When a (11$\bar{2}$0)-oriented AsIn$_{2}$P surface (R3m) (film 8.6 angstroms in thickness) is calculated with PBE, the specific surface energy is 0.5 J m⁻².
When a (111)-oriented L12 PdPt$_{3}$ surface (film 6.9 angstroms in thickness) is calculated with LDA (VWN) (remark: doubtful: it includes the strain energy of another functional's geometry), the specific surface energy is 2.2 J m⁻².
When the (111) facet of nickel arsenide (NiAs$_{2}$) (Fm$\bar{3}$m) (film 6.7 angstroms in thickness) is calculated with PBEsol, the specific surface energy is 0.7 J m⁻².
We ran PBE0@PBE on the (010) facet of magnesium tin oxide (Mg$_{2}$SnO$_{4}$) (Pbam) (film 9.8 angstroms in thickness) and found that its ionization potential is 8.4 eV.
When BiSb$_{3}$Se$_{2}$Te$_{4}$ (Cm) is calculated with PET-OMat-S+D3(BJ) (machine-learned potential), the enthalpy of formation is -0.2 eV atom⁻¹.
When Au substituting for Ag in Ag (Fm-3m) (1 in 27) is calculated with r²SCAN (remark: doubtful: it includes the strain energy of another functional's geometry), the substitution energy is -0.2 eV.
When the (010) facet of sodium sulfide (Na$_{2}$S) (Pnma) (film 10.8 angstroms in thickness) is calculated with PBEsol, the EA is 2.3 eV.
We ran r²SCAN on the (11$\bar{2}$0) facet of cadmium mercury sulfide (Cd$_{4}$HgS$_{5}$) (R3m) (film 6.2 angstroms in thickness) and found that its specific surface energy is 0.4 J m⁻².
Experimentally, undoped GeN2Zn (beta-NaFeO2-type orthorhombic, Pna21) has a band gap of 3.4 eV (powder, UV-vis diffuse reflectance). When a Sb$_{\mathrm{Ge}}$ center in GeN$_{2}$Zn (R3m) (substitution level 1/7) is calculated with AM05 (remark: doubtful: the moment doesn't fit the electron count, so bands are partly filled on this k-mesh), the theoretical width of the largest electronic gap close to E$_{F}$ is 0.707 eV and the theoretical E$_{gap}$ (HOMO-LUMO) is 0.000 eV.
When a Ta$_{\mathrm{W}}$ center in NbSe$_{2}$Te$_{2}$W (P$\bar{6}$m2) (substitution level 1/4) is calculated with vdW-DF-C09 (remark: doubtful), the near-Fermi-level density of states (DOS, window half-width ≈ 0.4 eV) is 0.545 states/eV per atom.
We ran PBE+D3(BJ) on a two-dimensional crystal of Pt$_{3}$Se$_{4}$Te$_{2}$ (P3m1) (1-layer slab) and found that its near-Fermi-level density of states (DOS, window half-width ≈ 0.2 eV) is 0.272 states/eV per atom.
When WMo3 (P2/m) is calculated with PBEsol, the near-Fermi-level density of states (DOS, window half-width ≈ 0.4 eV) is 0.613 states/eV per atom.
When Ge$_{2}$Si$_{2}$TiW (C2) is calculated with PBEsol, the enthalpy of formation is -0.4 eV atom⁻¹.
We ran PET-OMat-S (machine-learned potential) on TbYNi$_{4}$ intermetallic (F$\bar{4}$3m) and found that its Hill shear modulus is 45.85 GPa, its Young's modulus (Voigt–Reuss–Hill average) is 121.7 GPa, its C11 is 164.2 GPa, its C12 is 93.71 GPa and its C44 is 54.69 GPa.
We ran PBEsol on Al substituting for Si (site 2 of 3) in Ge3Si3N8 (Pm) (1 in 6) (remark: doubtful: the moment doesn't fit the electron count, so bands are partly filled on this k-mesh) and found that its net μ$_{spin}$ per cell is 0.686 μB and its highest spin moment of any atom is 0.130 μB.
When a (101) surface slab of titanium hydride (TiH$_{2}$) (~8 Å thick) is calculated with r²SCAN, the near-Fermi-level density of states (DOS, window half-width ≈ 0.2 eV) is 0.487 states/eV per atom.
We ran r2SCAN0 on a neutral V$_{\mathrm{Te}}$ center in CdHgSeTe (R3m) (28 atoms/cell) and found that its theoretical width of the largest electronic gap close to E$_{F}$ is 2.543 eV and its theoretical E$_{gap}$ (HOMO-LUMO) is 2.543 eV.
We ran PBEsol on a P$_{\mathrm{Ge}}$ center in tin germanide (SnGe) (P6$_{3}$mc) (substitution level 1/18) (remark: doubtful) and found that its near-Fermi-level density of states (DOS, window half-width ≈ 0.4 eV) is 0.148 states/eV per atom.
When TaNbWRu$_{9}$ intermetallic (P3m1) is calculated with PBEsol, the near-Fermi-level density of states (DOS, window half-width ≈ 0.4 eV) is 1.023 states/eV per atom and the energy of mixing ΔE$_{mix}$ (reference states: TaNb$_{2}$Ru$_{9}$ and TaW$_{2}$Ru$_{9}$, both in space group P$\bar{3}$m1) is -1.162 meV atom⁻¹.
We ran LAK on a (110)-oriented zinc blende GeSi surface (9.8 Å thick hydrogen-passivated film) (remark: doubtful: it includes the strain energy of another functional's geometry) and found that its γ (relative to bulk and molecular H$_{2}$) is 0.151 J m⁻².
When Mo3 Re1 S8 (Pmm2, #25) is calculated with PBE+D3(BJ), the enthalpy of formation is -0.9 eV atom⁻¹.
We ran PBEsol on a neutral Hf$_{\mathrm{i}}$ center in hafnium titanium nickel silicide (Hf$_{2}$TiNiSi$_{8}$) (Pm) (24 atoms/cell) and found that its maximum host-atom displacement is 1.225 Å.
When the (110) surface of CuZnSn (Fmmm) (4.5 Å film) is calculated with PBE, the near-Fermi-level density of states (DOS, window half-width ≈ 0.2 eV) is 0.573 states/eV per atom.
When a Zr$_{\mathrm{Lu}}$ center in B2 AuLu (doped with 12.5% zirconium) is calculated with PBE, the cell length a is 3.524 Å, the mean distance between the dopant and its 8 nearest neighbours is 2.992 Å and the lattice volume change on a per-atom basis is -1.221 %.